WMoS2Se2 (space group P3m1)
functional: HSE06@PBE
computed max. energy gap near EF: 1.221 eV
computed energy gap between occupied and unoccupied states: 1.221 eV
experiment: WMoS2Se2 (alloy, P63/mmc): optical gap 1.74 eV (nanostructure, UV-Vis absorbance)

ilmenite-type lithium metaniobate (space group R-3, no. 148), (0001) surface, 9.5 Å slab
functional: HSE06@PBE
EA: 1.9 eV
experiment: LiNbO3 (R3c): electron affinity 1.5 eV

ordered CdS0.5Se0.5 (space group P3m1, no. 156), (11-20) surface, 8.4 Å slab
functional: PBE
EA: 4.2 eV

2H-aluminium nitride, point defect Cd_Al, 1 of 18 replaced
functional: r2SCAN
net μ_spin per cell: 0.999 Bohr magnetons
maximum atom-resolved spin moment: 0.157 Bohr magnetons

InAlO3 (space group C2/m), (100) surface, 6.3 Å film
functional: PBEsol
EA: 4.2 eV

Cd2SeTe (space group P3m1), P substituting for Te, 1 in 9
functional: PBEsol
remark: doubtful: it includes the strain energy of another functional's geometry
ΔE_sub: 1.3 eV

SbBr3 (space group R-3), sheet, 1 layer
functional: r2SCAN+D3(BJ)
E_vac − E_VBM: 7.1 eV

zircon-type yttrium orthoarsenate (space group I41/amd, no. 141)
functional: PBEsol
a: 7.064 angstrom
c: 6.298 angstrom
theoretical density: 4.815 g/cm³
average nearest-neighbor distance: 1.805 angstrom
average bond length from As to its 4 closest atoms: 1.709 angstrom
experiment: a = 7.046, c = 6.289 Å (single crystal, single-crystal X-ray diffraction), density 4.85 g/cm³ (chernovite (zircon type))

MgZn2O3 (space group P3m1, no. 156), point defect V_Zn^0 (site 2 of 2), 24-atom supercell under +0.75% (0001) biaxial strain ({111} of the parent cubic lattice), pure-element chemical potentials
functional: PBE
E_f: 5.4 eV

2H-stannic sulfide, 2D sheet, 1-layer
functional: PBE+D3
E_vac − E_VBM: 6.8 eV
experiment: SnS2 (P-3m1): ionisation energy 6.44 eV (single crystal, 300 K, slight surface contamination, possible band bending, XPS)

ordered W0.5Mo0.5 (space group Cmmm, no. 65), (010) surface, 11.2 Å slab
functional: PBE
electronic density of states near the Fermi level (within about 0.2 eV): 0.743 states/eV per atom

TaV (space group Cmmm, no. 65), (100) surface, 8.0 Å slab
functional: PBE
average nearest-neighbor distance: 2.618 angstrom
separation of the film's two opposite outermost atomic planes: 6.199 angstrom
minimum interatomic distance: 2.553 angstrom

dibismuth tritelluride (space group R-3m, no. 166), 2D sheet, 2 monolayers
functional: MACE-MPA-0+D3(BJ) (machine-learned potential)
cleavage energy: 0.5 J m-2

hexagonal close-packed aluminium, (0001) surface, 11.7 Å slab
functional: PBE
remark: doubtful: it includes the strain energy of another functional's geometry
specific surface energy: 0.8 J m-2
experiment: Al (Fm-3m): mean surface energy 1.14 J/m² (in ultra high vacuum or helium)

BAlN2 (space group P3m1), (11-20) surface, 8.6 Å film
functional: PBEsol
average nearest-neighbor distance: 1.593 angstrom
separation of the film's two opposite outermost atomic planes: 7.455 angstrom
minimum interatomic distance: 1.441 angstrom

ZrTiBr3Cl3 (space group P31m)
functional: LDA
electronic density of states near the Fermi level (within about 0.4 eV): 0.409 states/eV per atom
spin polarisation near the Fermi level: 50.40 %
maximum atom-resolved spin moment: 0.461 Bohr magnetons

ordered WS1.5Se0.5 (space group P-6m2, no. 187), point defect Cl_Se, x_Cl = 25%
functional: PBE
remark: doubtful
net μ_spin per cell: 0.185 Bohr magnetons
maximum atom-resolved spin moment: 0.157 Bohr magnetons

ordered Mg0.8Zn0.2O (space group Immm, no. 71), (010) surface, 8.4 Å slab
functional: PBEsol
average nearest-neighbor distance: 2.096 angstrom
separation of the film's two opposite outermost atomic planes: 6.462 angstrom
minimum interatomic distance: 2.075 angstrom

NiAs-type chromium(II) telluride, (10-10) surface, 10.7 Å slab
functional: PBE
net magnetization: 2.0 μB per atom

Ga3PAsSb (space group Cm, no. 8)
functional: PBEsol
me*: 0.04 m₀

K2NaAlAs2 (space group Ibam, no. 72)
functional: PBE
ΔHf: -0.6 eV/atom

B20 cobalt monosilicide, point defect Ge_Si, 1 of 16 replaced
functional: LDA
remark: doubtful: it includes the strain energy of another functional's geometry
ΔE_sub: 1.0 eV

ordered Sn0.75Si0.25O2 (space group Cmmm, no. 65), point defect V_Sn^0 (site 2 of 2), 24-atom supercell
functional: PBE
net μ_spin per cell: 4 Bohr magnetons
maximum atom-resolved spin moment: 0.465 Bohr magnetons

ordered Ta0.5Nb0.5C (space group P-6m2, no. 187), (11-20) surface, 4.5 Å slab
functional: LDA
work function Φ: 4.2 eV